DFT-PBEsol predicts that CoAu5 (P4/mmm) (+0.75% biaxial strain parallel to (001)) has a net magnetic moment of 0.30 μB/atom. LAK predicts that nickel tungstate (P2/c) (+1% biaxial strain parallel to (010)) has a net magnetic moment of 0.33 μB/atom. Measurements on UPTe (I4/mmm) find a saturation moment per atom of 0.4567 μB (5 K, spontaneous moment from easy-axis magnetisation). DFT-PBEsol predicts that UPTe (P4/nmm) has a net magnetic moment of 0.53 μB/atom. HSE12s gives MnCdZn2 (I4/mmm) a net magnetic moment of 0.00 μB/atom. DFT-r2SCAN gives GdPd2Al3 (P6/mmm) a net magnetic moment of 1.20 μB/atom. DFT-r2SCAN predicts that NbW3Co8 (P-4m2) has a net magnetic moment of 1.31 μB/atom. MVS gives RuPtAgAl (F-43m) a net magnetic moment of 0.25 μB/atom. DFT-HSE06 predicts that NbCo2 (P6_3/mmc) (uniaxial [0001] strain of -0.5%) has a net magnetic moment of 1.59 μB/atom. r2SCAN+rVV10 gives Fe3PdNi12 (P4/mmm) a net magnetic moment of 1.12 μB/atom. DFT-HSE06 gives Ta4Co7Ag (R-3m) (uniaxial [1-100] strain of -2%) a net magnetic moment of 1.33 μB/atom. AM05 predicts that LiRuBi2O6 (R3) (remark: not the ground state) has a net magnetic moment of 0.19 μB/atom. BEEF-vdW gives Al2Co5Ni (I4/mmm) (on the lattice of Fe2Co5Ni) a net magnetic moment of 0.84 μB/atom. DFT-HSE06 predicts that Ba2OsBiO6 (R-3) has a net magnetic moment of 0.30 μB/atom. As measured, Fe3Al (Fm-3m) has a saturation moment per atom of 1.3 μB. DFT (LDA) gives L12 triiron aluminide (Pm-3m) a net magnetic moment of 1.52 μB/atom. HISS predicts that Sm2CrMoO8 (I-4m2) (under uniaxial strain of +4.5% in the [001] direction, other dimensions fixed) has a net magnetic moment of 1.00 μB/atom. DFT-r2SCAN gives erbium oxyfluoride (Cmme) a net magnetic moment of 0.00 μB/atom.